Calculated properties

Compound	Symmetry	Functional	Result	experiment
CrSBr	Pmmn, No. 59	r2SCAN+rVV10 fit to orders	spin-wave bandwidth from exchange constants fitted to magnetic orderings 81 meV; Curie-Weiss temperature from energy mapping 330 K; Curie temperature TC in the mean-field approximation (energy-mapping method) 330 K	highest magnon energy 45 meV (roughly, by inelastic neutron scattering, on single crystals)
Ac4NiMn3O12	P4/mnc, No. 128	r2SCAN+U fit to orders	spin-wave bandwidth from exchange constants fitted to magnetic orderings 384 meV; Curie-Weiss temperature from energy mapping 1133 K; Curie temperature TC in the mean-field approximation (energy-mapping method) 1140 K; magnon stiffness by total-energy mapping analysis 268 meV Å²	-
MnNBr	Pmmn	r2SCAN+rVV10 fit to orders	spin-wave bandwidth from exchange constants fitted to magnetic orderings 98 meV; Curie-Weiss temperature from energy mapping 337 K; Curie temperature TC in the mean-field approximation (energy-mapping method) 337 K; magnon stiffness by total-energy mapping analysis 56 meV Å²	-
spinel CdCr2Se4	-	r2SCAN+rVV10 fit to orders	spin-wave bandwidth from exchange constants fitted to magnetic orderings 78 meV; Curie-Weiss temperature from energy mapping 297 K; Curie temperature TC in the mean-field approximation (energy-mapping method) 297 K; magnon stiffness by total-energy mapping analysis 70 meV Å²	Curie-Weiss temperature 204 K, spin stiffness 33.5 meV Å² (from 0.35 to 5 K, from the magnons' heat capacity, on a polycrystal)